First-principles data

Compound, Space group, System, Functional, Volume [A^3/atom], measured
TaV₃O₈, "Cmmm, no. 65", +1.6% biaxial strain parallel to (100), PBEsol, 10.5, -
L12 TiPt3, Pm-3m, +0.5% biaxial strain in the (110) plane, PET-OMat-S (machine-learned potential), 15.4, unstrained TiPt3 (Pm-3m): volume = 14.80 Å³/atom (diffraction)
InScN₂, "P3m1, no. 156", +1% uniaxial strain parallel to [11̄00], rev-vdW-DF2, 15.3, -
Rh₂CdSn, "Fm3̄m, no. 225", -, PBE, 16.8, -
marcasite-type iron diselenide, -, -, SevenNet-l3i5 (machine-learned potential), 16.7, volume = 16.61 Å³/atom (diffraction)
In2PAs, R3m, -, GFN1-xTB (tight binding), 27.2, -
Si5C3Ge2, R3m, at 2.5 GPa, MACE-MPA-0 (machine-learned potential), 13.6, -
monoclinic aluminum niobate, -, -, MACE-MPA-0 (machine-learned potential), 12.3, -
GeSi₃, "C2, no. 5", -, GFN1-xTB (tight binding), 20.7, -
SnSSe, "P6₃mc, no. 186", -, PBE+D3(BJ), 22.9, -
sodium nitrite (NaNO₂), "Imm2, no. 44", +1% uniaxial strain parallel to [010], PBE+D3, 13.6, "unstrained NaNO2 (Imm2): volume = 13.00 Å³/atom (30 K, diffraction)"
Sn₂CSi₅, "Cmm2, no. 35", at 2 gigapascals, LDA, 19.6, -
PbSi₅Ge₆, "P3m1, no. 156", -1% uniaxial strain parallel to [0001], AM05, 22.9, -
AuAg₉In₂, "Cmmm, no. 65", +2.4% biaxial strain parallel to (001), PET-OMAD-S (machine-learned potential), 17.6, -
YNi₃, "Pm3̄m, no. 221", -, PBEsol, 13.7, YNi3 (R-3m): volume = 14.57 Å³/atom (diffraction)
Sr2AlNbO6, P4/mmm, +1.6% biaxial strain in the (001) plane, LDA, 11.9, -
Mo₆Co₇, "R3̄m, no. 166", -, EAM (force field), 13.6, volume = 12.90 Å³/atom (diffraction)
Li₂IrGa, "F4̄3m, no. 216", -, PET-OMAD-S (machine-learned potential), 12.9, Li2IrGa (Fm-3m): volume = 13.77 Å³/atom (diffraction)
HfZr₃N₄, "P4/mmm, no. 123", +1.2% biaxial strain parallel to (001), PBE, 12.2, -
Sn₂GeSiO₈, "P2/m, no. 10", +0.75% biaxial strain parallel to (001), PBE, 10.7, -
SnGeO₄, "P2₁2₁2, no. 18", -, rigid-ion Morse (force field), 10.6, -
W₂CrO₉, "Cmmm, no. 65", -, PBE, 14.6, -
In₂AlSb₃, "P3m1, no. 156", -, PBE+D4, 32.9, -
Al₃GaBi₄, "P4̄3m, no. 215", -0.5% biaxial strain parallel to (001), PBEsol, 31.8, -